Calculated properties

| Compound | Symmetry | System | Theory | Remark | Result | experimental value |
|---|---|---|---|---|---|---|
| Mo$_2$Ge | I4/mmm | - | HISS | - | near-Fermi-level density of states (DOS, window half-width ≈ 0.2 eV) 0.455 states/eV per atom; average v$_F$ 6.090 10⁵ m/s | - |
| MoWAl | Cmcm | - | r2SCAN meta-GGA | - | near-Fermi-level density of states (DOS, window half-width ≈ 0.2 eV) 0.512 states/eV per atom; direction-averaged ω$_p$ 5.626 eV; product of resistivity and electron mean free path, averaged over directions 10.31 10⁻¹⁶ Ω m² | - |
| YZrZn4 | F-43m | - | AM05 | - | near-Fermi-level density of states (DOS, window half-width ≈ 0.2 eV) 1.158 states/eV per atom | - |
| Hf$_2$GaP | Cmcm | - | BEEF-vdW | - | near-Fermi-level density of states (DOS, window half-width ≈ 0.2 eV) 0.398 states/eV per atom | - |
| B20 PtAl | - | +0.75% shear deformation between [110] and [001] | LDA (VWN) | - | near-Fermi-level density of states (DOS, window half-width ≈ 0.2 eV) 0.209 states/eV per atom | - |
| AgBaAs | P$\bar{6}$m2 | - | DFT (PBEsol) | - | near-Fermi-level density of states (DOS, window half-width ≈ 0.2 eV) 0.116 states/eV per atom; G$_H$ 30.86 GPa; modulus of elasticity (Hill average) 77.51 GPa; elastic tensor component C$_{11}$ 116.8 GPa; elastic tensor component C$_{12}$ 44.49 GPa; elastic tensor component C$_{13}$ 21.89 GPa | - |
| Ta$_2$Se | P4/nmm | +3% biaxial (001) strain at constant perpendicular cell length | HISS | - | near-Fermi-level density of states (DOS, window half-width ≈ 0.2 eV) 0.472 states/eV per atom | - |
| AgNi$_4$Zn$_5$ | P4/mmm | - | r2SCAN meta-GGA | - | near-Fermi-level density of states (DOS, window half-width ≈ 0.2 eV) 0.338 states/eV per atom | - |
| La$_3$CoSn | Pm$\bar{3}$m | +0.8% (111) biaxial strain | OFR2 | - | near-Fermi-level density of states (DOS, window half-width ≈ 0.2 eV) 0.721 states/eV per atom; E$_{strain}$ 1.080 meV atom⁻¹; ⟨σ$_∥$⟩ (tension positive) 0.878 GPa | - |
| LaRhP | P$\bar{6}$m2 | - | HSE06 hybrid DFT | - | near-Fermi-level density of states (DOS, window half-width ≈ 0.2 eV) 0.452 states/eV per atom; average v$_F$ 6.012 10⁵ m/s | - |
| Lu$_2$B | Fm$\bar{3}$m | - | DFT (PBEsol) | - | near-Fermi-level density of states (DOS, window half-width ≈ 0.2 eV) 0.772 states/eV per atom; average v$_F$ 3.581 10⁵ m/s; G$_H$ 34.77 GPa; modulus of elasticity (Hill average) 91.33 GPa; Poisson's ratio (Hill) 0.313; longitudinal wave velocity of the polycrystalline aggregate 3.529 km s⁻¹ | - |
| Hf2NbZn | P4/mmm | - | MS-B86bl | - | near-Fermi-level density of states (DOS, window half-width ≈ 0.2 eV) 1.082 states/eV per atom; average v$_F$ 3.534 10⁵ m/s | - |
| W2AuPd3 | Pmm2 | +2.4% uniaxial strain along [001], other dimensions held | DFT-LDA | - | near-Fermi-level density of states (DOS, window half-width ≈ 0.2 eV) 0.561 states/eV per atom | - |
| Sr$_6$AlFeO$_2$ | Fm$\bar{3}$m | uniaxial [111] strain of -1.5%, laterally clamped | r2SCAN meta-GGA | - | near-Fermi-level density of states (DOS, window half-width ≈ 0.2 eV) 0.505 states/eV per atom; spin polarization near E$_F$ -54.77 %; largest local spin magnetic moment μ$_{spin}$ 2.766 μB | - |
| HfRu$_2$B$_2$ | I4/mmm | at 4 GPa | DFT (PBEsol) | - | near-Fermi-level density of states (DOS, window half-width ≈ 0.2 eV) 0.605 states/eV per atom | - |
| MoRu$_2$Al | P4/mmm | - | vdW-DF-C09 | - | near-Fermi-level density of states (DOS, window half-width ≈ 0.2 eV) 0.591 states/eV per atom; average v$_F$ 4.863 10⁵ m/s | - |
| In2Mg | C2/m | - | r2SCAN meta-GGA | doubtful | near-Fermi-level density of states (DOS, window half-width ≈ 0.2 eV) 0.409 states/eV per atom | - |
| CuAl$_3$ | P4/nmm | in the unit cell of AgAl$_3$ | r2SCAN meta-GGA | - | near-Fermi-level density of states (DOS, window half-width ≈ 0.2 eV) 0.347 states/eV per atom | - |
| Nb$_2$C | P$\bar{3}$m1 | uniaxial [0001] strain of -3.6%, laterally clamped | MS1 | - | near-Fermi-level density of states (DOS, window half-width ≈ 0.2 eV) 0.453 states/eV per atom; average v$_F$ 3.369 10⁵ m/s; E$_{strain}$ 27.39 meV atom⁻¹; applied uniaxial stress (σ > 0 for tension) -17.29 GPa | - |
| HfZr$_2$MoN$_4$ | Pmmm | - | DFT (PBEsol) | - | near-Fermi-level density of states (DOS, window half-width ≈ 0.2 eV) 0.382 states/eV per atom; G$_H$ 115.2 GPa; modulus of elasticity (Hill average) 304.7 GPa; Poisson's ratio (Hill) 0.323; longitudinal wave velocity of the polycrystalline aggregate 6.810 km s⁻¹; S-wave velocity of the polycrystalline material 3.484 km s⁻¹ | - |
| AlB2-type CrB$_2$ | - | +2.25% shear deformation between [1$\bar{1}$00] and [11$\bar{2}$0] | HSE06 hybrid DFT | - | near-Fermi-level density of states (DOS, window half-width ≈ 0.2 eV) 0.172 states/eV per atom; spin polarization near E$_F$ 7.10 %; largest local spin magnetic moment μ$_{spin}$ 2.470 μB; E$_{strain}$ 3.506 meV atom⁻¹; shearing stress (τ) 6.237 GPa | unstrained CrB2 (hexagonal C32 (AlB2-type), P6/mmm): ordered moment 0.5 μB (single crystal, for Cr, neutron scattering) |
| Hf$_2$Ta$_2$Al$_3$ | P6/mmm | - | HSE06 hybrid DFT | - | near-Fermi-level density of states (DOS, window half-width ≈ 0.2 eV) 0.421 states/eV per atom; G$_H$ 92.40 GPa; modulus of elasticity (Hill average) 228.9 GPa; elastic tensor component C$_{11}$ 313.8 GPa; elastic tensor component C$_{12}$ 70.77 GPa; elastic tensor component C$_{13}$ 84.00 GPa | - |
| NbO | Pm$\bar{3}$m | uniaxial [111] strain of +1%, laterally clamped | WC | - | near-Fermi-level density of states (DOS, window half-width ≈ 0.2 eV) 0.382 states/eV per atom; E$_{strain}$ 1.471 meV atom⁻¹; applied uniaxial stress (σ > 0 for tension) 4.058 GPa | - |
| Fe$_2$Al$_3$ | P$\bar{3}$m1 | - | MS-PBEl | not the ground state | near-Fermi-level density of states (DOS, window half-width ≈ 0.2 eV) 0.546 states/eV per atom; spin polarization near E$_F$ -53.41 %; largest local spin magnetic moment μ$_{spin}$ 2.086 μB | - |
| Ba$_2$CuO$_3$ | Immm | +0.75% (001) biaxial strain | DFT (PBEsol) | - | near-Fermi-level density of states (DOS, window half-width ≈ 0.2 eV) 0.115 states/eV per atom; E$_{strain}$ 0.886 meV atom⁻¹; ⟨σ$_∥$⟩ (tension positive) 1.124 GPa | - |
| Zr2MoPd | P4/mmm | - | DFT (PBEsol) | - | near-Fermi-level density of states (DOS, window half-width ≈ 0.2 eV) 0.651 states/eV per atom; average v$_F$ 3.780 10⁵ m/s; G$_H$ 51.05 GPa; modulus of elasticity (Hill average) 138.3 GPa; elastic tensor component C$_{11}$ 251.7 GPa; elastic tensor component C$_{12}$ 126.0 GPa | - |
| Cu$_2$HgPbS$_4$ | I$\bar{4}$2m | at 4 GPa | v2-sregTM | - | near-Fermi-level density of states (DOS, window half-width ≈ 0.2 eV) 0.202 states/eV per atom | - |
| TaSi | Pnma | -1% axial strain in the [001] direction | OFR2 | - | near-Fermi-level density of states (DOS, window half-width ≈ 0.2 eV) 0.510 states/eV per atom; E$_{strain}$ 1.747 meV atom⁻¹; applied uniaxial stress (σ > 0 for tension) -3.644 GPa | - |
| L12 NbRh$_3$ | - | - | r2SCAN meta-GGA | - | near-Fermi-level density of states (DOS, window half-width ≈ 0.2 eV) 0.526 states/eV per atom; average v$_F$ 5.493 10⁵ m/s | - |
| AgSeF6 | Fm-3m | - | DFT (PBEsol) | - | near-Fermi-level density of states (DOS, window half-width ≈ 0.2 eV) 0.149 states/eV per atom; G$_H$ 13.63 GPa; modulus of elasticity (Hill average) 37.57 GPa; elastic tensor component C$_{11}$ 104.4 GPa; elastic tensor component C$_{12}$ 25.13 GPa; elastic tensor component C$_{44}$ 5.36 GPa | - |
| SrMn2P2 | P-3m1 | on the lattice of CaMn2P2 | HSE06 hybrid DFT | doubtful: it relaxed to a cell whose proportions differ from the given one's by over 8% | near-Fermi-level density of states (DOS, window half-width ≈ 0.2 eV) 0.053 states/eV per atom; spin polarization near E$_F$ -23.99 %; largest local spin magnetic moment μ$_{spin}$ 4.489 μB | - |
| L12 Pt3In | Pm-3m | +2.25% uniaxial strain along [111] | r2SCAN meta-GGA | - | near-Fermi-level density of states (DOS, window half-width ≈ 0.2 eV) 0.732 states/eV per atom; average v$_F$ 4.115 10⁵ m/s; E$_{strain}$ 5.675 meV atom⁻¹; applied uniaxial stress (σ > 0 for tension) 4.938 GPa | - |